formula; symmetry; case; theory; remark; result; measured
hexagonal HfTiGe; P-62m, No. 189; +1% uniaxial deformation along [11-20]; PET-MAD-S 1.6 (machine-learned potential); -; atomic volume 18 Å3/atom; -
cubic Mn₃Sn; Fm-3m, No. 225; -4.5% [001] uniaxial strain, lateral dimensions fixed; hybrid DFT (HSE06); not the ground state; "DOS near EF (about ±0.2 eV) 0.550 states/eV per atom; spin polarization near EF -67.43 %; largest on-site spin moment 4.276 Bohr magnetons"; unstrained Mn3Sn (hexagonal, AB-stacked breathing kagome, P63/mmc): ordered moment 3 μB (for Mn, neutron diffraction)
cubic In₂MnZnF₆; Fm-3m, No. 225; -3% [110] uniaxial strain, lateral dimensions fixed; PBEsol+U; -; "largest on-site spin moment 4.205 Bohr magnetons; E_strain 5.243 meV atom⁻¹; longitudinal stress in uniaxial tension (+) or compression (−) -3.611 GPa"; -
YNi2Pb; P63/mmc; -; PET-OMat-S (machine-learned potential); -; atomic volume 18 Å3/atom; -
rhombohedral ordered Cd₀.₃₇₅Zn₀.₆₂₅Te; R3m, No. 160; -; PET-OMAD-S+D3(BJ) (machine-learned potential); -; bulk modulus K 50 GPa; -
monoclinic Ir₄In₃Sn₃; P2/m, No. 10; -; DFT (r2SCAN); -; bulk modulus K 151 GPa; -
Ir3Au5; P4/mmm; on the lattice of Ir3Rh5; DFT (r2SCAN); -; DOS near EF (about ±0.2 eV) 1.020 states/eV per atom; -
tetragonal FeCuGa₂; P4/mmm, No. 123; +2.4% uniaxial deformation along [001]; DFT (r2SCAN); doubtful: it relaxed to a cell whose proportions differ from the given one's by over 8%; net magnetic moment μ 0.6 Bohr magnetons per atom; -
hexagonal YNiIn; P-62m, No. 189; +1% isotropic strain within the (10-10) plane; DFT (r2SCAN); -; "lattice parameter c 3.804 Å; density ρ 7.183 g/cc; mean nearest-neighbour distance 2.790 Å; shortest Y nearest-neighbour distance 2.924 Å; d_max from Y to its first coordination shell 3.292 Å; out-of-plane strain normal to (10-10) -1.048 %"; unstrained YNiIn (Fe2P type, P-62m): a = 7.486, c = 3.784 Å
rhombohedral MgLa₂CrO₆; R-3, No. 148; (0001)-plane biaxial strain: +1.6%, cell clamped out of plane; WC; -; net magnetic moment μ 0.2 Bohr magnetons per atom; -
triclinic C₇H₁₀N₂O₂; P-1, No. 2; 2 GPa; r²SCAN+D3(BJ); -; d_max from C to its first coordination shell 1.531 Å; -
SiSb4Te7; P-3m1; -1.2% biaxial strain in the (0001) plane; r²SCAN+rVV10; -; computed Eg^dir 0.250 eV; -
tetragonal FrRb₂TaTe₄; I-42m, No. 121; -; hybrid DFT (HSE06); -; atomic volume 47 Å3/atom; -
hexagonal InTe₂; P6₃/mmc, No. 194; -; HSE06+D3(BJ); -; "DOS near EF (about ±0.2 eV) 0.402 states/eV per atom; E − E(Cmcm) 157.0 meV atom⁻¹"; -
Ru4Ni5; I4/mmm; on the lattice of Ru4Ir5; GAM; -; net magnetic moment μ 0.7 Bohr magnetons per atom; -
LiCN; Pnma; +1.2% shear strain between [001] and [010]; hybrid DFT (HSE06); -; "computed Eg^dir 7.402 eV; E_strain 0.013 meV atom⁻¹; shearing stress 0.046 GPa"; -
monoclinic ZrCo₃Ge₄; Pm, No. 6; -; MACE-MPA-0 (machine-learned potential); -; bulk modulus K 116 GPa; -
1T-HfTe₂; -; [11-20], [0001] shear strain component = +3.6%; r²SCAN+D3(BJ); -; "DOS near EF (about ±0.2 eV) 0.162 states/eV per atom; ⟨vF⟩ 3.647 10⁵ m/s; E_strain 1.643 meV atom⁻¹; shearing stress 0.487 GPa"; -
cubic LaAlO₃; -; -; DFT (r2SCAN); -; "cell length a 3.784 Å; density ρ 6.556 g/cc; mean nearest-neighbour distance 2.049 Å"; "a = 3.791 Å (cubic perovskite); LaAlO3 (pseudocubic perovskite, R-3c): density 6.51 g/cm³ (single crystal, 298 K)"
monoclinic Te₂SeSO₈; Cm, No. 8; -2.4% [100] uniaxial strain, lateral dimensions fixed; hybrid DFT (HSE06); -; "mean nearest-neighbour distance 1.703 Å; shortest O nearest-neighbour distance 1.502 Å; d_max from O to its first coordination shell 2.025 Å"; -
triclinic C₁₀H₂CuF₁₂O₄; P-1, No. 2; 1 GPa; DD-r²SCANH; -; net magnetic moment μ 0.0 Bohr magnetons per atom; -
rhombohedral Rb₂CaSe₂O₈; R-3m, No. 166; -0.75% isotropic strain within the (0001) plane; TASK; -; electron effective mass m* 0.69 m₀; -
rhombohedral AgCu₆; R-3m, No. 166; -; DFT (r2SCAN); -; atomic volume 12 Å3/atom; -
V5Se4; I4/m; on the lattice of Ta5Se4; DFT-LDA; -; DOS near EF (about ±0.2 eV) 0.957 states/eV per atom; -
hexagonal NaBi; P6₃/mmc, No. 194; -; vdW-DF-C09; -; ⟨vF⟩ 4.045 10⁵ m/s; -
monoclinic Cu₂ZnSnSe₂Te₂; C2, No. 5; -; DFT (PBEsol); -; DOS near EF (about ±0.2 eV) 0.082 states/eV per atom; -
tetragonal BaAgSeF; P4/nmm, No. 129; -; DFT (PBEsol); -; "hole effective mass mh* harmonically averaged over directions 0.574 m₀; arithmetic mean of the Voigt and Reuss shear moduli 25.71 GPa; VRH Young's modulus 66.90 GPa; elastic constant C11 103.5 GPa; elastic constant C12 31.60 GPa"; -
tetragonal ordered Zn₀.₂Hg₀.₈Se₀.₄Te₀.₆; I-4m2, No. 119; -; DFT (r2SCAN); -; atomic volume 32 Å3/atom; -
tetragonal LiBGeS₄; I-4, No. 82; -; PET-MAD-S 1.6 (machine-learned potential); -; bulk modulus K 45 GPa; -
orthorhombic Cu₂ZnGeSe₄; Ama2, No. 40; -; DFT (r2SCAN); -; "density ρ 5.534 g/cc; mean nearest-neighbour distance 2.401 Å; cell length a 7.928 Å; b 7.917 Å; lattice parameter c 11.11 Å"; Cu2ZnGeSe4 (tetragonal): density 5.5 g/cm³
epsilon-TeI₄; -; (001)-plane biaxial strain: +2.4%, cell clamped out of plane; r²SCAN+D3(BJ); -; computed Eg^dir 1.936 eV; -
rhombohedral Mn₂O₃; R-3, No. 148; -3% isotropic strain within the (0001) plane; DFT (PBEsol); -; lowest optical phonon frequency at Γ (imaginary shown as negative) 29.15 cm⁻¹; -